DFT results

Compound, Symmetry, Case, experimental value, Functional, Remark, Result
Ge3Si3N8, P-6, "neutral Ge-on-Si antisite, 28-atom cell, from the pure elements", -, PBEsol, -, formation energy 2.49 eV
MgAlB4, "Immm, No. 71", "aluminum-site mercury, site fraction 1/4", -, r2SCAN, -, a 3.071 Å; unit cell dimension b 5.293 Å; unit cell dimension c 6.886 Å; avg. dopant–NN distance (12 neighbors) 2.556 Å; ΔV_atom/V_atom 5.381 %
SnGe(110) surface, "F-43m, No. 216", 8.7 Å thick hydrogen-passivated film, -, PBEsol, -, VBM depth below vacuum 4.47 eV
LiH2OBr, "Cmcm, No. 63", -, "formation enthalpy -662.4 kJ/mol (powder, 298.15 K, National Bureau of Standards evaluation of thermochemical measurements)", SevenNet-0 (machine-learned potential), -, enthalpy of formation -1.34 eV per atom
Hf2Zr2CN3, R-3m, "neutral C vacancy, 32-atom cell, from the pure elements", -, PET-OMat-S (machine-learned potential), -, formation energy 2.03 eV
tungsten(111) surface, -, 6.4 Å thick layer, "W (bcc, Im-3m): mean surface energy 2.8 J/m²", PBEsol, -, γ_surf 4.06 J m⁻²
w-boron nitride(11-20) surface, -, 3.8 Å thick layer, -, non-SCC DFTB+LJ (tight binding), -, γ_surf 1.68 J m⁻²
2H-silver(11-20) surface, -, 7.2 Å thick layer, "Ag (Fm-3m): mean surface energy 1.1 J/m² (solid-vapour, at the melting point)", EAM (force field), -, γ_surf 1.01 J m⁻²
SrZn2AsSb, P3m1, -, -, PBEsol, -, density of electronic states g(E) within roughly 0.4 eV on either side of the Fermi level 0.060 states/eV per atom
tin, -, "(110)-oriented slab, thickness ≈ 10 Å", -, PBEsol, -, work function φ 4.25 eV
Cs, P63/mmc, "(0001) surface, 8.8 Å film", -, CHGNet 0.3.0 (machine-learned potential), -, γ_surf 0.01 J m⁻²
ScInN2(110) surface, "P4/mmm, No. 123", 9.0 Å thick layer, -, PBE, doubtful: it includes the strain energy of another functional's geometry, γ_surf 0.80 J m⁻²
niobium digermanide, "P3_212, No. 153", "neutral niobium-on-germanium antisite defect, Ge-rich limit, 27-atom supercell", -, PBEsol, -, formation energy 2.57 eV
W2MoPtTe8, "Pm, No. 6", -, -, PBE+D3(BJ), -, V/N 24.3 A^3/atom
TiW3C2N2, "P3m1, No. 156", "carbon-site phosphorus (next to 6 W), site fraction 1/8", -, r2SCAN, -, density of electronic states g(E) within roughly 0.4 eV on either side of the Fermi level 0.339 states/eV per atom
marshite (copper(I) iodide), -, "(110) facet, 8.4 Å thick layer", -, PBEsol, -, mean NN distance 2.530 Å; film thickness t from the outermost nuclear positions 6.700 Å; separation of the closest pair of atoms 2.516 Å
Cd3Hg3Se5Te, "P3m1, No. 156", -, -, PW91, -, calculated highest occupied to lowest unoccupied eigenvalue gap 0.000 eV
MnRhP4(110) surface, "P2/m, No. 10", 7.3 Å thick layer, -, PBE+rVV10L, doubtful: it includes the strain energy of another functional's geometry, γ_surf 1.64 J m⁻²
Zn2SeTe, "P3m1, No. 156", "neutral zinc vacancy (next to 4 Se), relative to the pure elements, supercell of 32 atoms", -, PET-OMat-S (machine-learned potential), -, formation energy 2.62 eV
Sr2SbVO6, "Fm-3m, No. 225", -, -, PBE+U, -, highest spin magnetic moment among all atomic sites 1.920 μB
InGaNAs, P3m1, "(11-20) surface, 3.8 Å film", -, PBE, -, VBM depth below vacuum 5.29 eV
LaYTa2O8, "C2, No. 5", "tantalum-site niobium (site 2 of 2), site fraction 1/8", -, B3LYP, -, calculated largest gap near E_F 5.727 eV; calculated highest occupied to lowest unoccupied eigenvalue gap 5.727 eV
Al4AsP3, "P-43m, No. 215", -, -, PBE, doubtful: it includes the strain energy of another functional's geometry, enthalpy of formation -0.59 eV per atom
2H-tungsten diselenide, "P6_3/mmc, No. 194", "selenium-site sulfur, site fraction 1/16", WSe2 (P63/mmc): band gap 1.2 eV (n-type), HSE06@PBE, -, calculated largest gap near E_F 1.309 eV; calculated highest occupied to lowest unoccupied eigenvalue gap 1.309 eV